Calculated properties

Formula & Symmetry & Method & Remark & Result & expt. \\
\hline
Sr$_{3}$CuMnO$_{6}$ & C2/c & r2SCAN+U & without scattering by spins & lattice thermal conductivity along the a axis at room temperature from the Boltzmann transport equation with r2SCAN+U 5.36 W/m-K; b-axis κ$_{L}$ at room temperature from the phonon BTE with r2SCAN+U 3.91 W/m-K; phonon thermal conductivity in the c direction at room temperature from the BTE with r2SCAN+U force constants 5.89 W/m-K; largest eigenvalue of κ$_{lat}$ (r2SCAN+U, phonon BTE, T = 300 K) 6.34 W/m-K; average lattice thermal conductivity of the isotopically pure crystal at room temperature (BTE, r2SCAN+U) 5.09 W/m-K & - \\
LiBa$_{2}$In$_{7}$ & P$\bar{4}$m2 & r2SCAN with the coupling to phonons & - & γ (r2SCAN, with SOC correction if any) 12.31 mJ/(mol K²) & - \\
ScMn$_{6}$Sn$_{4}$Ge$_{2}$ & P6/mmm & r2SCAN & - & cell volume per atom 17.3 Å³ per atom & - \\
Be$_{2}$TeSe & I$\bar{4}$2d & Boltzmann equation in r2SCAN+rVV10 & - & coherence fraction κ$_{C}$/(κ$_{P}$ + κ$_{C}$) at room temperature from r2SCAN BTE calculations 0.45 %; lattice thermal conductivity anisotropy ratio κ$_{max}$/κ$_{min}$ at room temperature (BTE, r2SCAN) 1.01; 300 K lattice thermal conductivity (LTC) in the lowest-κ direction from r2SCAN Boltzmann transport calculations 44.26 W/m-K; mean relative spectral width of the phonon modes at room temperature from Boltzmann transport theory at the r²SCAN level 0.25 %; Tr(κ$_{L}$)/3 at room temperature from DFT (r2SCAN) and the Boltzmann transport equation 44.42 W/m-K & - \\
ThOS & P4/nmm & HSE06 & - & theoretical band-gap energy 2.05 eV & band gap = 2.22 eV (single crystal, single-crystal optical absorption) \\
CaIn & I4/mmm & r2SCAN+rVV10 & - & cell volume per atom 27.8 Å³ per atom & - \\
CuGa3P2Se2 & P-4m2 & PBEsol, with HSE06's band energies & - & n-type weighted mobility 120 cm2/V·s; c-axis electron mobility (tetragonal, trigonal or hexagonal) 1800 cm2/V·s & - \\
Nd$_{4}$HgS$_{2}$ & R$\bar{3}$m & r2SCAN & 4f moments left out & maximum local moment m$_{max}$ 0.10 μB; J$_{s}$ 0.00 T; unsigned degree of spin polarisation at E$_{F}$ 0.00 %; lowest energy among non-FM spin configurations, referenced to FM -7 meV per magnetic atom & - \\
Sc$_{3}$SiSe$_{2}$ & P$\bar{3}$m1 & r2SCAN+rVV10 & - & incompressibility 82 GPa & - \\
K$_{2}$Ga$_{4}$O$_{7}$ & C222$_{1}$ & PBE0 & - & heat of formation -1.90 eV per atom & - \\
Cu$_{2}$GaAlO$_{4}$ & P$\bar{3}$m1 & r2SCAN & - & theoretical density 5.75 g/cc; energy relative to competing phases 10 meV per atom; energy of cohesion 5.09 eV per atom & - \\
spinel CoCr$_{2}$O$_{4}$ & Fd$\bar{3}$m & r2SCAN & - & heat of formation -2.13 eV per atom & formation enthalpy = -1430 kJ/mol (298 K, thermochemical tables) \\
Ra$_{10}$(PO$_{4}$)$_{6}$S & P$\bar{3}$ & TASK & - & theoretical offset of the lowest direct gap above the band gap from the TASK meta-GGA 0.00 eV & - \\
Sc$_{4}$GeS$_{3}$ & I4/mmm & isotropic Eliashberg theory in r2SCAN & - & superconducting critical temperature T$_{c}$ (isotropic Migdal–Eliashberg, r2SCAN, with any spin–orbit coupling correction) 0.0 K & - \\
ZnCoSi2O6 & C2/c & r2SCAN+U & - & magnetic moment 0.00 μB per atom & - \\
YbPSe$_{3}$ & R$\bar{3}$ & r2SCAN+rVV10 & - & magnetic moment 0.00 μB per atom & - \\